DFT (r2SCAN) run on LaRhTe (F4̄3m) finished: average volume per atom = 25.6 Å3/atom
DFT (r2SCAN) run on Na₅Ir₃O₁₂ (P6̄) finished: average volume per atom = 13.3 Å3/atom
r²SCAN+U run on CsNiF₆ (R3̄) finished: average volume per atom = 15.8 Å3/atom
r²SCAN+U run on NaCuNiF₆ (Pc) finished: average volume per atom = 11.7 Å3/atom
r²SCAN+U run on LiCo2AlO4 (Pmn21) finished: average volume per atom = 11.0 Å3/atom
r²SCAN+D4 run on As₅N₂S₈Cl₅ (P1) finished: average volume per atom = 25.8 Å3/atom
DFT (r2SCAN) run on MnAgAs (P6̄2m) finished: average volume per atom = 17.7 Å3/atom
r²SCAN+U run on Cs₇Mn₂F₁₁ (Cmmm) finished: average volume per atom = 22.6 Å3/atom
r²SCAN+rVV10 run on Li4TeO5 (I4/m) finished: average volume per atom = 9.0 Å3/atom; vs observed: Li4TeO5 (P-1): volume = 9.12 Å³/atom (diffraction)
DFT (r2SCAN) run on LiSc₂MoC₂ (P6̄m2) finished: average volume per atom = 15.3 Å3/atom
DFT (r2SCAN) run on ScNiSi₃ (Cmmm) finished: average volume per atom = 15.1 Å3/atom
DFT (r2SCAN) run on Mn₂NiPtSb₂ (P4̄m2) finished: average volume per atom = 18.5 Å3/atom